Simulation summary

At the SevenNet-0 (machine-learned potential) level, ruthenium cobalt nickel silicide (RuCo₂Ni₂Si₁₀) (space group I4mm, No. 107) (-1.5% biaxial strain in the (001) plane) shows a volume per atom of 13.4 Å³/atom.
At the DFT (PBE) level, scandium bismuth oxide (ScBi₃O₆) (space group P-3m1, No. 164) shows a volume per atom of 16.5 Å³/atom.
According to DFT-LDA, hafnium nickel silicide (Hf₃Ni₂Si₃) (space group Cmcm, No. 63) (+0.5% biaxial strain in the (001) plane) has a volume per atom of 14.7 Å³/atom. In the lab, unstrained Hf3Ni2Si3 (Cmcm) shows a volume of 15.35 Å³/atom (diffraction).
According to PET-OMat-S (machine-learned potential), cesium silver bismuth bromide (space group P4/mmm, No. 123) has a volume per atom of 39.3 Å³/atom.
According to DFT (PBE), RuIr intermetallic (space group Pm-3m, No. 221) has a volume per atom of 14.8 Å³/atom.
According to MACE-MPA-0 (machine-learned potential), M'-yttrium tantalate (space group P2/c, No. 13) has a volume per atom of 12.7 Å³/atom. When YTaO4 (P2/c) is measured, the volume is 12.25 Å³/atom (diffraction).
At the DFT (PBEsol) level, zinc silicon nitride (space group P3m1, No. 156) shows a volume per atom of 10.4 Å³/atom.
According to optB88-vdW, 2H-tungsten diselenide (-1.2% uniaxial strain along [0001]) has a volume per atom of 21.3 Å³/atom. When unstrained WSe2 (P63/mmc) is measured, the volume is 20.26 Å³/atom (diffraction).
At the DFT (PBE) level, magnesium mercury zinc sulfide (MgHgZn₂S₄) (space group P3m1, No. 156) (P3m1 order with 10% unlike pairs) shows a volume per atom of 22.4 Å³/atom.
At the PET-OMat-S (machine-learned potential) level, HfCo2NiSi4 (space group Pm) shows a volume per atom of 13.2 Å³/atom.
At the SevenNet-0 (machine-learned potential) level, AgNiCu₂ intermetallic (space group Cm, No. 8) shows a volume per atom of 13.1 Å³/atom.
At the EAM (force field) level, CoPd3 (space group P4/mmm) (at 16 GPa) shows a volume per atom of 13.0 Å³/atom.
According to DFT (PBE), Si2CGe (space group P3m1) (+3% biaxial strain in the (0001) plane) has a volume per atom of 16.3 Å³/atom.
According to PBE+U, Zn2VAsO7 (space group Cm) has a volume per atom of 12.5 Å³/atom.
At the SevenNet-l3i5 (machine-learned potential) level, 2H-gallium arsenide (at 2 GPa) shows a volume per atom of 23.0 Å³/atom. In experiments on GaAs (F-43m) at ambient pressure, the volume is 22.59 Å³/atom (diffraction).
According to r2SCAN meta-GGA, tantalum niobium nitride (TaNb₅N₆) (space group P-6m2, No. 187) has a volume per atom of 10.9 Å³/atom.
According to DFT (PBEsol), hafnium titanium niobium nitride (HfTiNb₂N₄) (space group P2/m, No. 10) (-0.75% biaxial strain in the (001) plane) has a volume per atom of 10.4 Å³/atom.
At the r2SCAN meta-GGA level, Ti₃MoAl₈ intermetallic (space group Amm2, No. 38) (-1.5% uniaxial strain along [100]) shows a volume per atom of 15.4 Å³/atom.
At the DFT (PBEsol) level, magnesium metagermanate (space group R32, No. 155) shows a volume per atom of 9.7 Å³/atom. When MgGeO3 (C2/c) is measured, the volume is 10.88 Å³/atom (293 K, diffraction).
At the PET-OMat-S+D3(BJ) (machine-learned potential) level, indium gallium aluminum arsenide (InGa₅Al₂As₈) (space group Cm, No. 8) shows a volume per atom of 23.6 Å³/atom.
According to DFT (PBEsol), AlB2-type tantalum diboride has a volume per atom of 9.1 Å³/atom. As measured, it has a volume of 8.90 Å³/atom (diffraction).
According to r2SCAN meta-GGA, tungsten molybdenum oxide (W₃MoO₁₂) (space group I4mm, No. 107) (-2.4% uniaxial strain along [110]) has a volume per atom of 14.0 Å³/atom.
At the DFT (PBEsol) level, CrAl₂ intermetallic (space group P6/mmm, No. 191) shows a volume per atom of 13.5 Å³/atom.
At the DFT (PBE) level, AlCu₂N₂I (space group I-4m2, No. 119) shows a volume per atom of 13.9 Å³/atom.
According to DFT (PBE), cubic lead hafnate (space group Pm-3m, No. 221) (started as Pm-3m) has a volume per atom of 14.5 Å³/atom. When PbHfO3 (Pbam) is measured, the volume is 14.10 Å³/atom (100 K, diffraction).
At the PBE+D3(BJ) level, Al₃B₅N₈ (space group Imm2, No. 44) (at 1.5 GPa) shows a volume per atom of 8.7 Å³/atom.
At the DFT (PBEsol) level, tantalum niobium vanadium nitride (Ta₃Nb₃V₂N₈) (space group P3m1, No. 156) (-1% uniaxial strain along [11-20]) shows a volume per atom of 10.1 Å³/atom.
At the DFT (PBEsol) level, Mn₃Fe₄Ni intermetallic (space group C2/m, No. 12) shows a volume per atom of 11.0 Å³/atom.
According to DFT-LDA, strontium titanium iridium oxide (Sr₂TiIrO₆) (space group P4/mmm, No. 123) has a volume per atom of 11.7 Å³/atom.
According to PET-OMat-S (machine-learned potential), Fe₄Co₅Ni intermetallic (space group P4/mmm, No. 123) (-3% uniaxial strain along [100]) has a volume per atom of 11.3 Å³/atom.
At the PBE+D3 level, wurtzite BeSe (space group P63mc) shows a volume per atom of 17.2 Å³/atom.
According to DFT (PBE), InSbO₂ (space group R-3m, No. 166) has a volume per atom of 17.5 Å³/atom.